With DFT (PBEsol), we obtain for V3Ti [No. 65] a V/N of 14 A^3/atom.
With DFT (PBEsol), we obtain for Ti3Mo [Imma] a V/N of 16 A^3/atom.
Calculations on Ga2Al3P5 [R3m] (at 4 GPa) with DFT (r2SCAN) yield a V/N of 20 A^3/atom.
Experiment gives InNbO4 (P2/c) a volume of 11.96 Å³/atom (diffraction). With DFT (PBEsol), we obtain for InNbO4 [F-43m] a V/N of 29 A^3/atom.
When GeS2 (I-42d) is measured, the volume is 22.88 Å³/atom (diffraction). Calculations on germanium(IV) sulfide (GeS2) [No. 186] with HSE06+D3(BJ) yield a V/N of 19 A^3/atom.
Experimentally, unstrained Ti (P63/mmc) has a volume of 17.66 Å³/atom (diffraction). Calculations on ω-titanium (+0.75% uniaxial strain along [0001]) with PET-MAD-S 1.6 (machine-learned potential) yield a V/N of 17 A^3/atom.
With PET-OMat-S (machine-learned potential), we obtain for NbCo [P2/m] a V/N of 14 A^3/atom.
Calculations on Sc2Se2Te [No. 71] (at 4 GPa) with LAK yield a V/N of 26 A^3/atom.
Calculations on Fr2RbH3 [I4/mmm] (-3% biaxial strain in the (100) plane) with SG4 yield a V/N of 29 A^3/atom.
With DFT (PBEsol), we obtain for CdPtSn [F-43m] a V/N of 21 A^3/atom.
Calculations on Fe2CoIr6 [No. 162] (+4.5% biaxial strain in the (0001) plane) with DFT (LDA) yield a V/N of 14 A^3/atom.
With PET-OMat-S (machine-learned potential), we obtain for NbPtNi4 [No. 216] a V/N of 12 A^3/atom.
With PET-OMAD-S (machine-learned potential), we obtain for BeB2C2 [No. 58] a V/N of 7 A^3/atom.
Experiment gives unstrained InTe (Fm-3m) a volume of 29.22 Å³/atom (diffraction). Calculations on InTe [R3m] (-1.5% biaxial strain in the (0001) plane) with r²SCAN+D3(BJ) yield a V/N of 35 A^3/atom.
With BEEF-vdW, we obtain for BaNi3Ga2 [No. 191] a V/N of 17 A^3/atom.
Calculations on NbCdBr4 [No. 12] with r²SCAN+D3(BJ) yield a V/N of 27 A^3/atom.